Simulation summary

SrAu2SnS4 (No. 23), (100)-oriented surface, 16.2 Å film by PBEsol+D3(BJ) → calculated band gap 1.17 eV
BaCo2Ga5 (No. 71), (100)-oriented surface, 8.1 Å film by r2SCAN+rVV10 → calculated band gap 0.00 eV
Ba4AsBr5 (No. 71), (100)-oriented surface, 7.3 Å film by DFT (PBEsol) → calculated band gap 0.00 eV
YFeRuAsP (No. 5) by HISS+SOC → calculated band gap 0.00 eV
Co2Pt (No. 12), (100)-oriented surface, 15.4 Å film by DFT (r2SCAN) → calculated band gap 0.00 eV
Ba4SbBiO (No. 107) by hybrid DFT (HSE06) → calculated band gap 1.17 eV
copper sulfate (CuSO4) (No. 11), sheet, 1 layer by HSE06+D3(BJ) (remark: not the ground state) → calculated band gap 3.51 eV
Ni8Sb (No. 139), (100)-oriented surface, 11.3 Å film by vdW-DF-C09 → calculated band gap 0.00 eV
Ba2La4Sb3O2 (No. 139), (101)-oriented surface, 9.7 Å film by hybrid DFT (HSE06) → calculated band gap 0.00 eV
IrGe (No. 62), (100)-oriented surface, 13.9 Å film by HISS+SOC → calculated band gap 0.00 eV [measured: bulk IrGe (Pnma): band gap = 0 eV (a metal, no gap)]
Ba2SrIn3Sn3H3 (No. 146) by r2SCAN0 → calculated band gap 1.63 eV
MoNi3 (No. 194), (10-10)-oriented surface, 4.3 Å film by DFT (PBEsol) → calculated band gap 0.00 eV